Simulation summary

At the r2SCAN+SOC level, orthorhombic Au3Zn2Al (#65) shows a V/N of 16 Å^3/atom.
According to r2SCAN, SnSi3 (Cm) has a V/N of 23 Å^3/atom.
According to r2SCAN, hexagonal CaHSCl (#186) has a V/N of 24 Å^3/atom.
According to B1WC, orthorhombic Hg3STe2 (#44) has a V/N of 31 Å^3/atom.
According to PBEsol, triclinic Cd3HgZn2Se6 (#1) has a V/N of 26 Å^3/atom.
At the SevenNet-l3i5 (machine-learned potential) level, rhombohedral CdZn4Te5 (#160) shows a V/N of 31 Å^3/atom.
At the HSE06 level, Y2PdGa (Amm2) shows a V/N of 23 Å^3/atom.
According to HSE06, hexagonal HfTiB4 (#191) has a V/N of 9 Å^3/atom.
According to r2SCAN, Y2CoRu3P4 (C222) (-1% biaxial strain in the (001) plane) has a V/N of 15 Å^3/atom.
According to PBEsol, cubic Mg3HgS4 (#215) (at 1 GPa) has a V/N of 23 Å^3/atom.
According to MS0, tetragonal TaNi5Al4 (#123) has a V/N of 12 Å^3/atom.
At the rVV10 level, orthorhombic GeO (#44) (at 4 GPa) shows a V/N of 16 Å^3/atom.
At the PET-MAD-S 1.6 (machine-learned potential) level, monoclinic Cs3RbAu2P2 (#6) (+1.5% biaxial strain in the (001) plane) shows a V/N of 34 Å^3/atom.
According to PET-MAD-S 1.6 (machine-learned potential), LiBeAs (P63mc) has a V/N of 13 Å^3/atom. When LiBeAs (P4/nmm) is measured, the volume is 14.57 Å³/atom (diffraction).
At the r2SCAN+rVV10 level, trigonal BeSe (#164) shows a V/N of 18 Å^3/atom.
According to PBEsol, tetragonal SnSe2 (#122) (-1.5% uniaxial strain along [110]) (remark: doubtful: it relaxed to a cell whose proportions differ from the given one's by over 8%) has a V/N of 30 Å^3/atom. In the lab, unstrained SnSe2 (P-3m1) shows a volume of 25.74 Å³/atom (diffraction).